crystal & symmetry & case & functional & result \\
\hline
HgBe4Te5 & I-4 & - & DFT-r2SCAN & net spin moment 0.0 μB per atom \\
CsKSr2Mg8Al6Si2N16 & P2/m & - & DFT-r2SCAN & volume per atom 13 Å3/atom \\
CaTi2O5 & Pnma & pH: 7 & a Pourbaix diagram (r2SCAN, with tabulated energies of ions and oxides) & Gibbs free energy relative to the stable Pourbaix phases at 1.23 V and pH 7 0.10 eV/atom; atomic fraction lost to dissolution or gas evolution at pH 7 and 1.23 V (excluding O and H) 33 %; volume of O-bearing solid corrosion products normalized to the volume of material consumed (pH 7, 1.23 V) 0.6 \\
Pb35Bi2Ti11O72 & Pm & - & DFT-HSE06 & computed energy gap 1.0 eV \\